First-principles data

When the point defect Y_Gd in pyrochlore gadolinium titanate (on 1 of 8 sublattice sites) is calculated with HSEsol, the calculated widest gap near the Fermi level is 4.495 eV, the calculated gap between filled and empty levels is 4.495 eV, the net spin moment of the cell is 49 μB and the largest spin moment on one atom is 6.903 μB. Measurements on undoped Gd2Ti2O7 (cubic pyrochlore, Fd-3m) find a band gap of 3.5 eV. When the point defect C_Ge (site 3 of 3) in CaGe2O5 (space group P-1) (on 1 of 8 sublattice sites) is calculated with CAM-B3LYP, the calculated widest gap near the Fermi level is 7.858 eV and the calculated gap between filled and empty levels is 7.858 eV. We ran PBEsol on the point defect Cl_S (site 1 of 2) in BaSr2S3 (space group Immm) (on 1 of 15 sublattice sites) and found that its calculated widest gap near the Fermi level is 2.213 eV and its calculated gap between filled and empty levels is 0.000 eV. We ran PBE0 on Tl2Au4S3 (space group Pmmn) and found that its calculated widest gap near the Fermi level is 2.277 eV and its calculated gap between filled and empty levels is 2.277 eV. When Tl2Au4S3 (phase not stated) is measured, the band gap is 1.63 eV (direct). When the point defect Si_As in RuAsTe (space group P-1) (on 1 of 12 sublattice sites) is calculated with HSE06, the calculated widest gap near the Fermi level is 1.560 eV and the calculated gap between filled and empty levels is 0.000 eV. When the point defect Ir_Sr (10-fold site) in strontium orthovanadate (Sr3V2O8) (space group R-3m) (on 1 of 6 sublattice sites) is calculated with HSE06, the calculated widest gap near the Fermi level is 2.017 eV, the calculated gap between filled and empty levels is 2.017 eV and the net spin moment of the cell is 3 μB. When undoped Sr3V2O8 (R-3m) is measured, the band gap is 3.75 eV (powder, UV-vis diffuse reflectance). When Nb substituting for Si in In2Si2O7 (space group C2/m) (12.5% Nb) is calculated with HSE06, the calculated widest gap near the Fermi level is 4.305 eV and the calculated gap between filled and empty levels is 0.000 eV. When a neutral Al-on-In antisite (next to 2 As and 2 P) in In3Al3P2As4 (space group C222) (24-atom cell) is calculated with r²SCAN50, the calculated widest gap near the Fermi level is 4.210 eV and the calculated gap between filled and empty levels is 4.210 eV. When Cd4Zn2S5Te (space group P1) is calculated with B3LYP, the calculated widest gap near the Fermi level is 1.501 eV and the calculated gap between filled and empty levels is 1.501 eV. We ran HSE06 on the point defect F_O (next to 1 Cd and 3 Zn) in Mg2CdZnO4 (space group P3m1) (on 1 of 16 sublattice sites) and found that its calculated widest gap near the Fermi level is 1.577 eV and its calculated gap between filled and empty levels is 0.000 eV. When Rb at the K position in K2ThF6 (space group P-62m, No. 189) (1 in 12) is calculated with HSE06, the calculated widest gap near the Fermi level is 8.897 eV and the calculated gap between filled and empty levels is 8.897 eV. When a neutral Sn vacancy in Ca2SnGeSe4 (space group P2/m) (32-atom cell) is calculated with HSE06, the calculated widest gap near the Fermi level is 1.508 eV and the calculated gap between filled and empty levels is 0.432 eV. We ran LDA on the point defect V_N^× (next to 4 Al) in GaAl2N3 (space group I-4m2) (periodic cell with 54 atoms) and found that its calculated widest gap near the Fermi level is 2.482 eV and its calculated gap between filled and empty levels is 0.000 eV. When GaAl2N3 (alloy, P63mc) is measured, the band gap is 4.87 eV (film, optical transmittance and reflectance). We ran HSE06 on the point defect Cl_Se in Fr2PdSe2 (space group Immm) (on 1 of 14 sublattice sites) and found that its calculated widest gap near the Fermi level is 1.115 eV, its calculated gap between filled and empty levels is 1.115 eV, its net spin moment of the cell is 1 μB and its largest spin moment on one atom is 0.522 μB. When the point defect Zr_Ti in BaTiS4 (space group C2/c) (on 1 of 8 sublattice sites) is calculated with r²SCAN0, the calculated widest gap near the Fermi level is 3.282 eV and the calculated gap between filled and empty levels is 3.282 eV. We ran AM05 on Sn substituting for Se in rock-salt MgSe (space group Fm-3m) (1 in 27) and found that its calculated widest gap near the Fermi level is 0.442 eV and its calculated gap between filled and empty levels is 0.000 eV. As measured, undoped MgSe (zincblende, F-43m) has a band gap of 4.0 eV. We ran DD-PBE0 on Mo2SSe2Te (space group P3m1) and found that its calculated widest gap near the Fermi level is 0.788 eV and its calculated gap between filled and empty levels is 0.788 eV. We ran DD-RSH-CAM on CsAuTe2Se (space group C2/c) and found that its calculated widest gap near the Fermi level is 1.489 eV and its calculated gap between filled and empty levels is 1.489 eV. We ran HSE06 on HfTi3Si2C6 (space group P3m1) and found that its calculated widest gap near the Fermi level is 1.474 eV and its calculated gap between filled and empty levels is 1.474 eV. When the point defect V_Mn^× in Ca2MnSnSe4 (space group P2/m) (periodic cell with 32 atoms) is calculated with DD-RSH-CAM (remark: doubtful: the moment doesn't fit the electron count, so bands are partly filled on this k-mesh), the calculated widest gap near the Fermi level is 1.877 eV, the calculated gap between filled and empty levels is 0.000 eV, the net spin moment of the cell is 14 μB and the largest spin moment on one atom is 4.661 μB. We ran HSE06 on Cd3ZnSe2Te2 (space group Pmm2) and found that its calculated widest gap near the Fermi level is 1.344 eV and its calculated gap between filled and empty levels is 1.344 eV. We ran HSE06 on the point defect P_Te (site 4 of 5) in Ge6STe5 (space group P1) (on 1 of 10 sublattice sites) and found that its calculated widest gap near the Fermi level is 0.224 eV and its calculated gap between filled and empty levels is 0.000 eV. When a neutral Cd vacancy (site 4 of 4) in Cd4HgZn3Se8 (space group P3m1) (48-atom cell) is calculated with HSE06 (remark: doubtful: a missing or small moment may come from starting with too little spin, or none), the calculated widest gap near the Fermi level is 0.934 eV, the net spin moment of the cell is 0.000 μB and the largest spin moment on one atom is 0.000 μB. When stannite Cu2HgGeS4 (space group I-42m) is calculated with HSE12s, the calculated widest gap near the Fermi level is 1.444 eV and the calculated gap between filled and empty levels is 1.444 eV. In experiments on Cu2HgGeS4 (high-temperature orthorhombic, Pmn21), the band gap is 1.6 eV. We ran HSE06 on the point defect Pt_Te in tellurium trioxide (TeO3) (space group R-3c) (on 1 of 8 sublattice sites) and found that its calculated widest gap near the Fermi level is 1.077 eV, its calculated gap between filled and empty levels is 0.000 eV, its net spin moment of the cell is 2 μB and its largest spin moment on one atom is 0.574 μB. Measurements on undoped TeO3 (VF3-type rhombohedral (phase I, beta-TeO3), R-3c) find a band gap of 3.25 eV (powder). We ran PBEsol on a neutral O vacancy (next to 1 Ge and 2 Sn) in SnGeO4 (space group C2/m) (36-atom cell) and found that its calculated widest gap near the Fermi level is 1.610 eV and its calculated gap between filled and empty levels is 1.610 eV. We ran r²SCAN+D3(BJ)-ATM on calcium silicon nitride (CaSiN2) (space group Pna2_1) and found that its calculated widest gap near the Fermi level is 3.909 eV and its calculated gap between filled and empty levels is 3.909 eV. Experiment gives CaSiN2 (orthorhombic, Pbca) an optical gap of 4.16 eV (approximate value, diffuse reflection spectrum). We ran revPBE0 on the point defect V_Zn^× in Mg2CdZn2O5 (space group C2) (periodic cell with 30 atoms) and found that its calculated widest gap near the Fermi level is 2.097 eV, its calculated gap between filled and empty levels is 0.862 eV, its net spin moment of the cell is 2 μB and its largest spin moment on one atom is 0.651 μB. We ran HSE06 on the point defect V_Si^× (site 2 of 2) in ordered Ge0.8Si0.2 (space group Cm) (periodic cell with 50 atoms) and found that its calculated widest gap near the Fermi level is 0.312 eV and its calculated gap between filled and empty levels is 0.000 eV. As measured, undoped Ge0.8Si0.2 (diamond, random alloy, Fd-3m) has a band gap of 0.85 eV (300 K). We ran HSE06 on ordered Ge0.125Si0.875 (space group C2/m) (remark: doubtful) and found that its calculated widest gap near the Fermi level is 0.935 eV and its calculated gap between filled and empty levels is 0.935 eV. When scandium aluminate perovskite (space group Pnma) is calculated with HSE06, the calculated widest gap near the Fermi level is 6.645 eV and the calculated gap between filled and empty levels is 6.645 eV. When Mg2ScSbO6 (space group R3) is calculated with DD-r²SCANH, the calculated widest gap near the Fermi level is 7.051 eV and the calculated gap between filled and empty levels is 7.051 eV.